Calculated properties

Q: What does r2SCAN give for tetragonal Sr2Ir4Sn3Bi [No. 115]?
A: The reflectance (450 nm) is 40 %, the reflectance (550 nm) is 52 %, the reflectance (633 nm) is 59 % and the reflectance (650 nm) is 61 %.

Task: estimate the r2SCAN+rVV10 result for triclinic C9H10EuNO12 [No. 2].
Answer: shear modulus 13.4 GPa, Young's modulus 34.9 GPa, Poisson ratio 0.30, density 2.43 g/cm³, hydrostatic bulk modulus 26.9 GPa and universal anisotropy index 2.8

Task: estimate the r2SCAN result for tetragonal LaScSn6 [No. 123].
Answer: volume 26.0 Å³ per atom

Task: estimate the HSE06 result for Na2TlTiBr6 [P1].
Answer: sizes of the largest moments within atomic spheres (Ti) 0.87 μB

Q: What does r2SCAN give for rhombohedral LaMgAg2 [No. 166]?
A: The width of hyperbolic range is 0.00 eV and the mean interband ε2 from 800 to 2500 nm is 22.

Task: estimate the r2SCAN result for orthorhombic BaAgGa2Si [No. 44].
Answer: electrons per atom (filled shells, Ga 4p) 2.4, band centre from the Fermi level (filled shells, Ga 4p) -3.17 eV, electrons per atom (filled shells, Si 3p) 3.2 and band centre from the Fermi level (filled shells, Si 3p) -2.85 eV

Q: What does r2SCAN+rVV10 give for triclinic C8H7EuO9S [No. 2]?
A: The mean Bader charge (Eu) is 2.24 e, the mean Bader charge (H) is 0.41 e, the mean Bader charge (C) is 0.41 e, the mean Bader charge (O) is -1.30 e and the mean Bader charge (S) is 3.41 e.

Q: What does r2SCAN give for monoclinic Ca2La3Pd2 [No. 12]?
A: The elastic constant (C11) is 47.4 GPa, the elastic constant (C12) is 25.5 GPa, the elastic constant (C13) is 18.1 GPa, the elastic constant (C22) is 61.7 GPa, the elastic constant (C23) is 27.6 GPa and the elastic constant (C33) is 53.2 GPa.

Q: What does r2SCAN give for tetragonal Ni6CuAl [No. 123]?
A: The magnetisation is 0.39 T and the spin polarisation at Fermi level is -50 %.

Task: estimate the r2SCAN+U result for trigonal Rb3Pb2NiF9 [No. 164].
Answer: energy above hull 42 meV/atom, density 5.37 g/cm³ and formation energy with spin-orbit coupling -2.609 eV/atom

Task: estimate the HSE06 result for tetragonal Ra2AmTaO6 [No. 87].
Answer: computed least direct gap 3.20 eV

Q: What does r2SCAN give for SrPtAgAl5 [Imm2]?
A: The electrons per atom (filled shells, Pt 5d) is 9.1, the band centre from the Fermi level (filled shells, Pt 5d) is -4.43 eV, the electrons per atom (filled shells, Ag 4d) is 9.7, the band centre from the Fermi level (filled shells, Ag 4d) is -6.32 eV, the electrons per atom (filled shells, Al 3p) is 2.3 and the band centre from the Fermi level (filled shells, Al 3p) is -3.52 eV.

Task: estimate the r2SCAN+U result for orthorhombic Co2Mn3O8 [No. 31].
Answer: shear modulus 68.3 GPa, Young's modulus 180 GPa, Poisson ratio 0.32, density 5.18 g/cm³, hydrostatic bulk modulus 160 GPa and universal anisotropy index 1.4
In experiments on it, the density is 5.13 g/cm³ (orthorhombic).

Q: What does r2SCAN give for monoclinic PbSn(PO4)2 [No. 14]?
A: The bulk modulus is 62 GPa.

Q: What does r2SCAN give for orthorhombic Sr8Rh3Ag2 [No. 65]?
A: The states at the Fermi level per eV per atom of its element (Sr 4d) is 0.38, the states at the Fermi level per eV per atom of its element (Rh 4d) is 0.29 and the states at the Fermi level per eV per atom of its element (Ag 4d) is 0.009.

Q: What does r2SCAN+rVV10 give for monoclinic RbTlHg2Br6 [No. 15]?
A: The band centre from the valence band top (filled shells, Hg 5d) is -5.64 eV, the electrons per atom (filled shells, Br 4p) is 5.5 and the band centre from the valence band top (filled shells, Br 4p) is -1.33 eV.

Task: estimate the r2SCAN result for orthorhombic Am3O4Br [No. 63].
Answer: electrons per atom (filled shells, Br 4p) 5.3 and band centre from the valence band top (filled shells, Br 4p) -4.10 eV

Q: What does r2SCAN give for rhombohedral Cs2BaP2O6 [No. 166]?
A: The elastic constant (C11) is 99.3 GPa, the elastic constant (C12) is 38.9 GPa, the elastic constant (C13) is 43.2 GPa, the elastic constant (C33) is 68.2 GPa, the elastic constant (C44) is 18.7 GPa and the elastic constant (C14) is -10.8 GPa.

Q: What does r2SCAN give for Cs4(HSeO4)(HSO4)3 [P1]?
A: The formation energy is -1.55 eV per atom.

Task: estimate the r2SCAN result for tetragonal Li2BaSnS4 [No. 121].
Answer: computed band gap 2.93 eV
Experimentally, it has a band gap of 3.07 eV (powder).

Q: What does r2SCAN+rVV10 give for monoclinic Ag2Ga2TeSe3 [No. 5]?
A: The mean Bader charge (Ag) is 0.29 e, the mean Bader charge (Ga) is 0.99 e, the mean Bader charge (Te) is -0.43 e and the mean Bader charge (Se) is -0.71 e.

Task: estimate the r2SCAN result for monoclinic SrSnSiS4 [No. 11].
Answer: electron mass (along b) 0.46 m_e, electron mass (along [101]) 1.1 m_e and electron mass (at 16° from [10−1]) 9.3 m_e

Task: estimate the r2SCAN result for orthorhombic Sr3CaRh [No. 46].
Answer: nearest neighbours (Ca–Rh) 2.80 Å and nearest neighbours (Sr–Rh) 2.92 Å

Task: estimate the r2SCAN result for tetragonal LaMgSn [No. 129].
Answer: mean Bader charge (La) 1.20 e, mean Bader charge (Mg) 1.43 e and mean Bader charge (Sn) -2.63 e

Q: What does r2SCAN give for Pd5SnTe [P4/mmm]?
A: The volume is 17.7 Å³ per atom.

Q: What does r2SCAN give for orthorhombic Sc6Au5Sn [No. 71]?
A: The nearest neighbours (Sc–Au) is 2.90 Å and the nearest neighbours (Sc–Sn) is 3.00 Å.

Task: estimate the r2SCAN+SOC result for orthorhombic C2H8CdCl2N4S2 [No. 31].
Answer: r2SCAN gap with the coupling 3.91 eV

Task: estimate the r2SCAN result for rhombohedral Hf2ZrZn9 [No. 166].
Answer: log moment slope with log volume 0.66 and hydrostatic bulk modulus 119 GPa

Task: estimate the r2SCAN result for tetragonal AlVO4 [No. 82].
Answer: electron density of states mass 8.1 m_e, effective density of conduction states at 300 K 5.8e+20 per cm³, distance to the next conduction band 0.23 eV, hole mass 2.5 m_e, hole density of states mass 10 m_e and effective density of valence states at 300 K 8.1e+20 per cm³

Q: What does r2SCAN give for orthorhombic TiPdP [No. 62]?
A: The field gradient Vzz (Ti) is -1.84 ×10²¹ V/m², the field gradient's asymmetry (Ti) is 0.09, the quadrupole coupling size (Ti) is 11.0 MHz, the highest NQR line (Ti) is 2.35 MHz, the field gradient Vzz (P) is 2.69 ×10²¹ V/m² and the field gradient's asymmetry (P) is 0.29.

Task: estimate the r2SCAN+rVV10 result for orthorhombic Ca5Bi2Sb2 [No. 64].
Answer: field gradient Vzz (Bi) -4.87 ×10²¹ V/m², field gradient's asymmetry (Bi) 0.96, quadrupole coupling size (Bi) 49.7 MHz, highest NQR line (Bi) 7.63 MHz, field gradient Vzz (Sb) 46.4 ×10²¹ V/m² and field gradient's asymmetry (Sb) 0.06

Task: estimate the r2SCAN result for Zr2Pd9Ag [P4/mmm].
Answer: shear modulus 66.0 GPa, Young's modulus 175 GPa, Poisson ratio 0.33, density 10.9 g/cm³, hydrostatic bulk modulus 170 GPa and universal anisotropy index 0.74